DFT results

We ran r2SCAN meta-GGA on AlB2-type VB₂ (space group P6/mmm, hexagonal) and found that its volume is 7.8 Å³ per atom. Experiment gives it a volume of 7.93 Å³/atom (295 K, diffraction).